rhombohedral S (R-3), external pressure of 1.5 GPa | r2SCAN+D3(BJ) | lowest optical phonon at the zone centre (negative if imaginary): 110.8 cm⁻¹
intermetallic Pt7Cu (Fm-3m), +2% biaxial strain parallel to (001) | PBEsol | volume: 14.8 Å³/atom; vs experiment: unstrained Pt7Cu (Fm-3m): volume 14.77 Å³/atom (diffraction)
Ba3Sc4O9 (barium scandium oxide) (R-3), -1% biaxial strain parallel to (0001) | PET-MAD-S 1.6+D3(BJ) (machine-learned potential) | energy relative to the unstrained cell: 2.675 meV/atom | mean in-plane stress, positive in tension: -3.077 GPa
Pb2HfTiO6 (P4/mmm) | rSCAN (remark: doubtful: it includes the strain energy of another functional's geometry) | formation energy: -2.71 eV/atom
Cu2Sb-type MnAlGe, uniaxial strain ε = -0.5% along [100] | PET-OMat-S (machine-learned potential) | volume: 14.8 Å³/atom; vs experiment: unstrained MnAlGe (P4/nmm): volume 15.15 Å³/atom (diffraction)
In3NAs2 (Imm2) | HSE06 | theoretical band gap: 0.00 eV
intermetallic Mo2CoAl3 (R-3m) | SevenNet-l3i5 (machine-learned potential) (remark: without LO-TO splitting) | highest zone-center phonon frequency: 574 cm-1
beta-tridymite SiO2 (P63/mmc), +1.2% shear strain between [1-100] and [0001] | BLYP (remark: doubtful) | hole mass (harmonic mean over directions): 1.499 m_e